Calculated properties

monoclinic AcSBr (P21/c); G0W0 with the Bethe-Salpeter equation (from r²SCAN) (remark: estimated for the indirect exciton, with the direct one at 4.46 eV); calculated optical gap E_opt from G_0W_0 plus the Bethe-Salpeter equation: 4.34 eV
monoclinic SrAl2O4; G0W0 with the Bethe-Salpeter equation (from r²SCAN); calculated optical gap E_opt from G_0W_0 plus the Bethe-Salpeter equation: 6.53 eV; energy of the lowest-lying direct excitonic state at the G₀W₀+BSE level: 6.63 eV; calculated exciton binding energy included in the optical gap: 0.76 eV; vs observed: optical gap = 6.5 eV (onset of fundamental absorption in VUV spectra)
6H-SiC (P63mc); G0W0 with the Wannier-Mott model (from r²SCAN) (remark: estimated for the indirect exciton, with the direct one at 4.37 eV, and with the binding by the Wannier-Mott model); calculated optical gap E_opt from G_0W_0 plus the Bethe-Salpeter equation: 3.17 eV; vs observed: band gap = 3.03 eV (6H, 300 K)
La2Zr2O7 (Fd-3m); G0W0 with the Bethe-Salpeter equation (from r²SCAN); calculated optical gap E_opt from G_0W_0 plus the Bethe-Salpeter equation: 5.52 eV; energy of the lowest-lying direct excitonic state at the G₀W₀+BSE level: 5.55 eV; calculated exciton binding energy included in the optical gap: 0.50 eV